Formula & Space group & experimental value & Functional & Band gap by QSGW with the vertex [eV] & Least direct gap by QSGW with the vertex [eV] \\
\hline
KMgSb & P4/nmm, no. 129 & - & QSGW with the vertex & 2.45 & 2.47 \\
TaIrGe & F-43m & band gap 1.64 eV (cubic half-Heusler (LiAlSi-type), ceramic, 300 K, UV-vis diffuse reflectance) & QSGW with the vertex & 1.38 & 2.05 \\
MgCN$_{2}$ & R-3m, no. 166 & - & QSGW with the vertex & 7.13 & 7.57 \\
LiLa$_{3}$HfTiO$_{9}$ & P1, no. 1 & - & QSGW with the vertex & 6.53 & 6.57 \\
tetragonal TlInTe$_{2}$ & I4/mcm, no. 140 & band gap 0.86 eV (indirect) & QSGW with the vertex & 1.21 & 1.42 \\
BaHf(BO$_{3}$)$_{2}$ & R-3c, no. 167 & - & QSGW with the vertex & 8.60 & 8.60 \\